Calculated properties

(100) HfTi2 surface in C2/m, 4.8 Å thick film
functional: GGA-PBEsol
γ_surf: 1.78 J/m^2

(010) Nb2V2CN3 surface in Cm, 6.1 Å thick film
functional: revPBE
remark: doubtful: it includes the strain energy of another functional's geometry
γ_surf: 2.17 J/m^2

BN in P-6m2, isolated sheet, 1L
functional: rev-vdW-DF2
CBM effective mass: 0.95 m0

delta-GaSe in P63mc
functional: GLLB-SC
hole effective mass mh* harmonically averaged over directions: 0.324 m0
measured: GaSe (P63mc): hole mass 2.16 m_e (film, 1 layer, in the basal plane, room-temperature ARPES)

MoO3-II in P21/m, N substituting for O (site 2 of 3), 1 in 24
functional: r2SCAN+rVV10
total spin moment ms of the cell: 1 μ_B
max. atomic spin moment ms: 0.619 μ_B

MoW2Se3Te3 in Cm
functional: DFT-LDA
remark: doubtful: it includes the strain energy of another functional's geometry
ΔEf: -0.37 eV atom⁻¹

Ba2BiPbO6 in C2/m
functional: SevenNet-l3i5 (machine-learned potential)
Hill-averaged shear modulus GH: 42.22 GPa
VRH Young's modulus: 111.4 GPa
maximum zone-centre phonon frequency ω_max of the modelled cell: 460.1 1/cm
BaBiO3–BaPbO3 mixing energy (C2/m endmembers as reference): -7.948 meV atom⁻¹
νH: 0.319
speed of sound (longitudinal, polycrystalline): 4.530 km s⁻¹

MnFeNi in I4mm
functional: SevenNet-l3i5 (machine-learned potential)
Hill-averaged shear modulus GH: 105.3 GPa
VRH Young's modulus: 288.6 GPa
elastic stiffness constant C11: 566.2 GPa
elastic stiffness constant C12: 289.2 GPa
elastic stiffness constant C13: 331.2 GPa
elastic stiffness constant C33: 378.4 GPa
measured: MnFeNi (alloy, Fm-3m): shear modulus 76.1 GPa (293 K)

CdZnSn2O6 in R3
functional: GGA-PBEsol
a: 5.415 Å
lattice parameter c: 14.42 Å

L10 NiPd in P4/mmm
functional: r²SCAN
net magnetization: 0.60 μB/atom

YIn2AlO6 in R3, Ce substituting for Y, 25% Ce
functional: HSEsol
calculated largest gap near EF: 3.016 eV
calculated HOMO-LUMO energy gap ΔEHL: 0.798 eV
total spin moment ms of the cell: 1 μ_B
max. atomic spin moment ms: 0.908 μ_B

NbSnS4 in P2/m
functional: RPBE
electronic density of states near the Fermi level (within about 0.2 eV): 0.451 states/eV per atom

(001) HfGeO4 surface in P2/c, 7.4 Å thick film
functional: GGA-PBEsol
calculated Eg (direct): 2.613 eV

MgCd2C3N6 in C2/m
functional: rVV10
remark: doubtful: it includes the strain energy of another functional's geometry
MgCN2–CdCN2 mixing energy (R-3m endmembers as reference): 3.486 meV atom⁻¹

Ca2Au2Pb in P4/mbm
functional: DFT-LDA
average volume per atom: 23.3 A^3/atom
measured: volume 24.72 Å³/atom (293 K, diffraction)

L21 Co2FeAl, neutral cobalt antisite on the aluminum site (CoAl), calculated in a cell of 32 atoms
functional: GGA-PBEsol
electronic density of states near the Fermi level (within about 0.4 eV): 0.544 states/eV per atom
total spin moment ms of the cell: 42.19 μ_B
max. atomic spin moment ms: 2.671 μ_B